orthorhombic MnCa2O3 (No. 71); HSE06; magnetization M 0.60 μ_B/atom
Li2MgHgF6 (R3), +1% uniaxial strain along [0001]; r²SCAN; static k value 8.8
tetragonal GaRh2BaAs (No. 107), (100) plane strained biaxially by +1%; SevenNet-0 (machine-learned potential); strain-induced change in total energy 0.945 meV/atom; average of the two in-plane principal stresses (tension taken as positive) 0.695 GPa
orthorhombic Hf2ScKO6 (No. 44); DD-r2SCANH; calculated direct band gap 6.742 eV
tetragonal AlZn2AgS4 (No. 121), keeping the NaZn2AlS4 lattice; PBEsol; lowest zone-center optical phonon frequency (negative if imaginary) 59.25 cm^-1; average high-frequency dielectric constant 6.198; long-wavelength refractive index n∞ averaged over polarisation directions 2.490; birefringence Δn (ne − no) -0.073
Ca3Cd2Cu2As4 (P-3m1); r²SCAN; orientationally averaged effective hole mass (harmonic average) 0.122 m_0
CsNaSe (P4/nmm); HSE06; calculated VBM–CBM gap 3.03 eV
rhombohedral AlInPAs (No. 160), (0001) in-plane biaxial strain of +3%, no out-of-plane cell relaxation; GFN1-xTB (tight binding); strain-induced change in total energy 18.93 meV/atom; average of the two in-plane principal stresses (tension taken as positive) 4.007 GPa
trigonal Ga3In3P5As (No. 156); r²SCAN; lowest zone-center optical phonon frequency (negative if imaginary) 35.46 cm^-1; mean phonon thermal conductivity κph at a temperature of 300 K 19.57 W/mK; lattice thermal conductivity perpendicular to the c axis at 300 K 22.84 W/mK; mean κ_lat of the monoisotopic crystal at T = 300 K 19.80 W/mK
BePbSn2Te4 (P2/m); mBEEF (remark: doubtful: it includes the strain energy of another functional's geometry); E_form -0.09 eV per atom
Sc4BSe3 (Cmmm); MACE-MPA-0 (machine-learned potential); E_form -1.37 eV per atom
orthorhombic tridymite (silicon dioxide) (No. 20), under an applied pressure of 1.5 GPa; non-SCC DFTB (tight binding); average volume per atom 12.9 Å3/atom [measured: SiO2 (C2221) at ambient pressure: volume 15.08 Å³/atom (diffraction)]
orthorhombic InAuPt (No. 74); PBEsol; E_form -0.28 eV per atom
triclinic Ti2Hf2Se5S3 (No. 1); optB88-vdW (remark: doubtful: it includes the strain energy of another functional's geometry); E_form -1.40 eV per atom
tetragonal GaLu2 (No. 139), keeping the Y2Ga lattice; HSE06; density of states N(E) averaged over approximately EF ± 0.2 eV 0.577 states/eV per atom; average vF 4.777 10⁵ m/s
orthorhombic Mg2BaSb2 (No. 70); PBEsol; Debye temperature from elastic constants 205.6 K
HfAs (R3m); LAK (remark: doubtful); average vF 3.570 10⁵ m/s
hexagonal GaInZn4O7 (No. 194), (11-20) in-plane biaxial strain of -3.6%, no out-of-plane cell relaxation; r²SCAN (remark: doubtful: two programs disagree under PBEsol); strain-induced change in total energy 37.32 meV/atom
trigonal Ga4InBP6 (No. 156); PBEsol; Hill-averaged shear modulus GH 49.28 GPa; E_Hill 124.3 GPa; C11 150.6 GPa; C12 53.99 GPa; C13 44.68 GPa
monoclinic Bi2Sc6SbS3 (No. 12), uniaxial strain ε = +0.8% along [010]; PBEsol; average volume per atom 20.9 Å3/atom
hexagonal AuAgY2Te (No. 187), under an applied pressure of 6 GPa; HSE06; calculated VBM–CBM gap 0.00 eV
o-MAX AlMo2TiC2; SevenNet-0 (machine-learned potential); bulk modulus B0 182 GPa
Sr2TeBr2 (R-3m), +0.75% uniaxial strain along [0001]; MACE-MPA-0+D3(BJ) (machine-learned potential); lowest zone-center optical phonon frequency (negative if imaginary) 53.08 cm^-1
triclinic AuZrCl6 (No. 2); r2SCAN+D3(BJ); average volume per atom 25.1 Å3/atom